Crystal & Space group & System & Method & Cell volume per atom [A^3/atom] & experimental value \\
\hline
Ta2P & P-62m & - & revTPSS & 15 & - \\
Ca1 Ge1 Te2 & P4/mmm & - & PET-MAD-S 1.6 (machine-learned potential) & 30 & - \\
Au1 Cl6 Zr1 & P-1 & - & vdW-DF3-opt2 & 25 & - \\
Y3NiAg2 & C2/m & - & r²SCAN & 22 & - \\
ScAgS2 & C2 & - & r²SCAN & 20 & - \\
alpha-copper indium selenide & - & - & GGA-PBEsol & 24 & volume = 24.24 Å³/atom (diffraction) \\
Sn6SiO8 & F-43m & at 10 GPa & MACE-MPA-0 (machine-learned potential) & 15 & Sn6SiO8 (P63mc) at ambient pressure: volume = 18.77 Å³/atom (diffraction) \\
Ga1 Ru3 Sc2 & Cmmm & - & PET-MAD-S 1.6 (machine-learned potential) & 15 & - \\
Mo2 Nb2 Rh1 Ta1 & I4mm & - & HSE & 16 & - \\
Ca1 P1 Zn1 & C2/m & under uniaxial strain of +3% in the [010] direction & GGA-PBEsol & 21 & - \\
cubic manganese hexafluorozirconate & - & biaxial ε$_∥$ = +0.5%, (001) plane & r²SCAN & 18 & - \\
SrCaI2Br2 & P-1 & - & r²SCAN & 36 & - \\
chalcopyrite CuBS$_2$ & - & biaxial ε$_∥$ = +1.5%, (100) plane & WC & 14 & - \\
Al3B2As5 & R3m & -1.2% biaxial strain in the (10-10) plane & r²SCAN & 19 & - \\
Be1 Hg1 S3 Te2 Zn3 & Cm & - & GGA-PBEsol & 22 & - \\
Bi1 Ca1 H1 Zn1 & P3m1 & - & r²SCAN & 21 & - \\